Simulation summary

At the DFT-HSE06 level, rock salt BaTe shows a calculated VBM–CBM gap of 2.35 eV.
According to r²SCAN+rVV10, 1T-CoTe2 has a net spin moment of 0.00 μB per atom.
According to r²SCAN+rVV10, Bi3Pb2Cs7Sb6 (R3m, no. 160) has a net spin moment of 0.00 μB per atom.
At the DFT-r2SCAN level, InPtY (Pnma, no. 62) (spin polarisation off) shows a rigidity modulus of 26 GPa and a Young's modulus of 73 GPa.
According to DFT-HSE06, MoSiO5 (P4/n, no. 85) has a calculated VBM–CBM gap of 3.74 eV.
According to DFT-PBE, MoNb2TiN4 (R-3m, no. 166) has a calculated VBM–CBM gap of 0.00 eV.
According to DFT-r2SCAN, Mo3InS3 (P63/m, no. 176) has a calculated VBM–CBM gap of 0.00 eV.
At the DFT-r2SCAN level, Gd2KN2 (I4/mmm, no. 139) shows a density ρ of 5.73 g/cm³, a ΔE vs. competing phases of 306 meV per atom, a cohesive energy per atom of 4.81 eV per atom and a total DOS at the Fermi energy of 0.22 per eV per atom.
At the DFT-r2SCAN level, VMnAs2 (Pmc21) shows a cell volume per atom of 16.5 Å³ per atom.
At the HSEsol level, Sr4KO4F (I4/m, no. 87) shows an E_form of -2.80 eV per atom.
According to DFT-r2SCAN, SnLi4S4 (I41/a, no. 88) has a net spin moment of 0.00 μB per atom.
In the lab, B2O3 (amorphous, vitreous) shows a density of 1.8766 g/cm³ (273 K). In the lab, B2O3 (phase not stated) shows a cohesive energy of 6.467 eV per atom (heats of formation). At the DFT-r2SCAN level, B2O3 (Fdd2, no. 43) shows a density ρ of 1.92 g/cm³, a ΔE vs. competing phases of 55 meV per atom and a cohesive energy per atom of 6.67 eV per atom.
At the DFT-HSE06 level, Bi2O2S (Pnnm) shows a calculated VBM–CBM gap of 1.60 eV.
At the an optimally tuned hybrid with spin-orbit coupling level, LuOCl (R-3m, no. 166) shows a calculated VBM–CBM gap of 7.88 eV.
According to DFT-r2SCAN, Cu7K3Rb2P4 (P-3m1, no. 164) has an E_form of -0.34 eV per atom.
According to DFT-PBE, Eu5Au11In4 (I4) has a cell volume per atom of 23.3 Å³ per atom.
Experiment gives KScS2O8 (C2/m) a density of 2.49 g/cm³ (monoclinic, KFe(SO4)2 type, directly measured density). According to PBE0, KScS2O8 (C2/m, no. 12) has a calculated direct gap Eg^dir of 7.29 eV and a density ρ of 2.50 g/cm³.
At the DFT-PBEsol level, Sr2SiP4 (I-42d, no. 122) shows a cell volume per atom of 23.1 Å³ per atom.
According to r²SCAN+U, V5K2O10 (C2/m, no. 12) has a cell volume per atom of 11.7 Å³ per atom.
According to DFT-PBE, TaReB (P-62m) (no spin) has a density ρ of 16.47 g/cm³, a cohesive energy per atom of 7.95 eV per atom and a total DOS at the Fermi energy of 0.25 per eV per atom.
At the r²SCAN+U+rVV10 level, Ru2CoO6 (P-31m, no. 162) shows a density ρ of 6.27 g/cm³ and a ΔE vs. competing phases of 57 meV per atom.
According to HSE06+D3, VNbO4 (I41md, no. 109) has a cell volume per atom of 10.8 Å³ per atom.
At the LDA against the same mixture level, PtBrCl (P-1, no. 2) (compare: mixture) shows a formation energy with respect to competing phases (LDA) of 57 meV per atom.
In the lab, HfTiO4 (orthorhombic alpha-PbO2 type, disordered, Pbcn) shows a formation enthalpy of -2034 kJ/mol (powder, 298 K, oxide-melt solution calorimetry with tabulated oxide enthalpies). At the DFT-r2SCAN level, ordered Hf0.5Ti0.5O2 (P2/c, no. 13) shows an E_form of -3.54 eV per atom.
According to r²SCAN+rVV10, PtO2 (Pa-3, no. 205) has a cell volume per atom of 9.8 Å³ per atom.
In experiments on Nd4Sb3 (I-43d), the volume is 29.38 Å³/atom (diffraction). According to r²SCAN+rVV10, anti-Th3P4-type Nd4Sb3 has a cell volume per atom of 30.2 Å³ per atom.
At the DFT-r2SCAN level, BeCrVB2 (P42/mnm, no. 136) (spin polarisation off) shows a cell volume per atom of 8.5 Å³ per atom.
At the r²SCAN+rVV10 level, TiKAs (P4/nmm, no. 129) shows a density ρ of 3.59 g/cm³, a ΔE vs. competing phases of 109 meV per atom, a cohesive energy per atom of 3.67 eV per atom and a total DOS at the Fermi energy of 0.29 per eV per atom.
In the lab, BN (F-43m) shows a band gap of 6.0 eV (cubic, uncertainty 0.5 eV, X-ray emission spectra). According to DFT (LDA), c-BN (compare: structure) has a calculated LDA band gap of 4.39 eV.
At the r²SCAN+rVV10 level, CuCl2 (P42/mnm, no. 136) shows a net spin moment of 0.00 μB per atom.
According to r²SCAN+U, Co2LiO4 (Imma, no. 74) has a max. atomic moment of 2.78 μB, a magnetisation μ0M of 0.00 T and an energy of the lowest non-ferromagnetic order relative to the ferromagnetic state of -13 meV per magnetic atom.
According to r²SCAN with spin-orbit coupling in second variation, elpasolite CrKCs2F6 has a μ_orb of the most magnetic atom (r2SCAN) of -0.025 μB.